Calculated properties

formula & symmetry & case & method & remark & result & experiment \\
\hline
Li₂SiO₃ & Cmc2₁, No. 36 & - & AFQMC on cohesion (against r²SCAN+rVV10) & - & change in cohesive energy on going from DFT to auxiliary-field QMC -0.03 eV per atom & - \\
SrPtGa & Pnma, No. 62 & no spin & DFT-r2SCAN & - & incompressibility 77 GPa & - \\
Sr2ZnTeO6 & C2/m & - & DFT-r2SCAN & - & ΔEf -2.2 eV per atom & - \\
CaSn₄Te₅ & I4/mmm, No. 139 & - & r²SCAN+rVV10 & - & ΔEf -0.6 eV per atom & - \\
ordered Mg₀.₅Zn₀.₅Se & I4̄2d, No. 122 & - & DFT-r2SCAN & - & incompressibility 57 GPa & - \\
face-centered cubic Pd & - & no spin & DFT-r2SCAN & - & density ρ 11.84 g/cc; cohesion energy 4.09 eV per atom; density of states at the Fermi level 2.314 per eV per atom & Pd (Fm-3m): cohesive energy = 376.6 kJ/mol (enthalpy of atomisation); Pd (cubic, Fm-3m): density = 12 g/cm³ (293 K) \\
Rb₁₂Au₅Bi & Immm, No. 71 & - & DFT-r2SCAN & - & density of states at the Fermi level 0.36 per eV per atom & - \\
(1 0 1)-oriented YMgCo₂Ni₂ surface & Imm2, No. 44 & - & DFT-r2SCAN & - & specific surface energy 1.8 J/m^2 & - \\
LiMgPtGe & F4̄3m, No. 216 & - & the RPA on formation and cohesion (on r²SCAN's orbitals) & - & RPA atomization energy per atom 3.67 eV per atom; RPA-calculated E_form -0.61 eV per atom & - \\
langasite-type Pb₃Mn₃(TeO₆)(PO₄)₂ & - & - & r²SCAN+U & - & volume per atom 15 Å³/atom & - \\
Gd₂Co₂Al & Immm, No. 71 & - & r²SCAN+DMFT at 600 K with a fixed double counting & - & spectral weight on magnetic ions normalised to the total at the poorer edge of the DMFT energy gap, assigned 0 if there is no gap or a broad band sets it 0.00 % & - \\
MgTi₄Co₅ & R3̄m, No. 166 & no spin & DFT-r2SCAN & - & volume per atom 13 Å³/atom & - \\
FeCo8 & I4/mmm & - & the RPA on a reaction (on r²SCAN's orbitals) & - & energy released on reaction with solid S (RPA) 0.99 eV per S atom & - \\
Ti₂As & I4/mmm, No. 139 & - & DFT-r2SCAN & - & magnetic moment 0.0 Bohr magnetons per atom & - \\
UO2 & Fm-3m & - & DFT-r2SCAN & - & magnetic moment 0.0 Bohr magnetons per atom & - \\
Li₆Si₂O₇ & P4̄2₁m, No. 113 & - & derived from diffusion Monte Carlo on cohesion (with LDA's fixed nodes) and from the RPA on formation and cohesion (on r²SCAN's orbitals) & - & RPA underestimate of E_coh 0.24 eV per atom & - \\
(2 1 1)-oriented Heusler Ni₂TaAl surface & - & no spin & DFT-r2SCAN & - & vacuum work function 4.2 eV & - \\
LiScSn & P4/nmm, No. 129 & - & DFT-r2SCAN & - & energy difference (half-Heusler minus reference structure) 121 meV per atom & - \\
GeSb₄Po₇ & P3̄m1, No. 164 & - & r²SCAN+rVV10 & - & density ρ 8.36 g/cc; cohesion energy 2.71 eV per atom; density of states at the Fermi level 0.01 per eV per atom & - \\
Ti3Si & P63/mmc & - & the RPA on formation and cohesion (on r²SCAN's orbitals) & - & RPA atomization energy per atom 4.99 eV per atom & - \\
Bi₂WO₆ & Cmce, No. 64 & - & r²SCAN+U & - & ΔEf -1.8 eV per atom & Bi2WO6 (Pca21): formation enthalpy = -1441 kJ/mol (oxide-melt solution calorimetry) \\
Na₂Sn₂S₃ & P1̄, No. 2 & no spin & r²SCAN+rVV10 & - & volume per atom 26 Å³/atom & - \\
Ba₅Ru₂O₉(O₂) & C2/c, No. 15 & - & DFT-r2SCAN & - & max. atomic moment 1.42 Bohr magnetons; saturation magnetic polarisation Js 0.00 T; E(lowest non-FM order) − E(FM) -36 meV per magnetic atom & - \\
Th3Si2 & P4/mbm & (100) surface & DFT-r2SCAN & - & specific surface energy 1.5 J/m^2 & - \\
Ca₄N₂BrF & Pm, No. 6 & - & DFT-r2SCAN & - & incompressibility 39 GPa & - \\
Bi₂InSe₄I & C2/m, No. 12 & - & r²SCAN+rVV10 & - & density ρ 7.02 g/cc; decomposition energy (negative if stable) 3 meV per atom; cohesion energy 3.03 eV per atom & - \\
GaVO3 & P63/mmc & - & r²SCAN+U & the magnetic order is undecided & magnetic moment 0.4 Bohr magnetons per atom & - \\
CeNiSb & F4̄3m, No. 216 & - & DFT-r2SCAN & - & shear modulus G 45 GPa; Young's modulus of elasticity 114 GPa & - \\
YB₆ & Pm3̄m, No. 221 & - & DFT-r2SCAN & - & volume per atom 10 Å³/atom & - \\
TaCuAl & Amm2 & - & DFT-r2SCAN & - & incompressibility 184 GPa & - \\
Sb₃Se₄ & C2/m, No. 12 & - & optB86b-vdW & - & density ρ 5.81 g/cc; decomposition energy (negative if stable) 65 meV per atom; density of states at the Fermi level 0.28 per eV per atom & - \\
orthorhombic BaCl₂ & - & - & DFT-r2SCAN & - & magnetic moment 0.0 Bohr magnetons per atom & - \\